## Au2CuIn (I4/mmm)
rSCAN results
electronic DOS in a window of about ±0.2 eV centered on the Fermi energy: 0.264 states/eV per atom
⟨vF⟩: 13.94 10⁵ m/s

## Hf2ZrTi3Ge2Si (Amm2)
DFT-PBEsol results
cell volume per atom: 17.3 Å^3/atom

## Ba2PbZr3O9 (C2), biaxial ε∥ = +3.6%, (100) plane
rMGGAC results
calculated Eg^dir: 4.163 eV

## CH6N4O4 (P21/c), under 2 GPa pressure
rVV10 results
cell volume per atom: 8.1 Å^3/atom
measured: CH6N4O4 (P21/c) at ambient pressure: volume 9.09 Å³/atom (296 K, diffraction)

## HfTiFe3Sb2 (Cm), atomic ordering with Cm symmetry
MACE-MPA-0 (machine-learned potential) results
energy difference ΔE with respect to the R3m ordered configuration: 18.65 meV atom⁻¹

## MnNi5In4 (P4/mmm)
DFT-PBEsol results
cell volume per atom: 14.3 Å^3/atom

## Ti2Au3 (Cmcm)
DFT-r2SCAN results
net magnetization: 0.38 Bohr magnetons per atom

## antimony telluride (Sb2Te3) (P-3m1)
M05-2X results
calculated Eg^dir: 2.613 eV